Simulation summary

Formula  Space group  Case  experiment  Method  Cell volume per atom [Å^3/atom]
zirconium hafnium oxide (Zr3HfO8)  No. 47  -  -  DFT-PBEsol  10.8
2H-copper indium oxide  -  -  CuInO2 (R-3m): volume = 13.60 Å³/atom (diffraction)  vdW-DF-cx  14.0
NbMoCSi  P3m1  P3m1 order with 14% unlike pairs  -  DFT-r2SCAN  13.2
CO2 (carbon dioxide)  No. 136  -  CO2 (Pa-3): volume = 14.82 Å³/atom (150 K, diffraction)  PW91  9.8
tetragonal strontium carbide  No. 139  -  volume = 19.09 Å³/atom (diffraction)  rSCAN  19.0
cotunnite (lead chloride)  -  -  volume = 25.91 Å³/atom (diffraction)  CHGNet 0.3.0 (machine-learned potential)  27.7
NbWS4  P-6m2  -1.6% biaxial strain in the (0001) plane  -  GFN1-xTB (tight binding)  16.3
Cu3Au-type MnZn3  -  no spin  MnZn3 (Pm-3m): volume = 14.38 Å³/atom (diffraction)  DFT-PBE  13.1
Ta  Im-3m  at 2 GPa  Ta (Im-3m) at ambient pressure: volume = 18.06 Å³/atom (diffraction)  MACE-MPA-0 (machine-learned potential)  18.1
aluminum gallium oxide (AlGa3O6)  No. 8  -  -  PET-MAD-S 1.6+D3(BJ) (machine-learned potential)  10.1
sodium niobium sulfide (Na2Nb3S6)  No. 155  -1% uniaxial strain along [0001]  -  DFT-PBEsol  18.8
sphalerite-type cadmium selenide  -  +0.75% biaxial strain in the (111) plane  unstrained CdSe (P63mc): volume = 28.05 Å³/atom (diffraction)  PET-OMat-S (machine-learned potential)  30.2
Ag-Zn-Sn compound Ag3Zn3Sn2  No. 25  -  -  PET-OMat-S (machine-learned potential)  19.6
Mo-Mn-Hg-Al compound MoMnHgAl9  No. 187  -  -  MACE-MPA-0 (machine-learned potential)  17.1
barium lead titanium oxide (Ba2PbTiO6)  No. 99  -  -  DFT-PBE  14.9
scandium indium oxide (ScInO3)  No. 155  +3% biaxial strain in the (0001) plane  -  DFT-PBEsol  12.5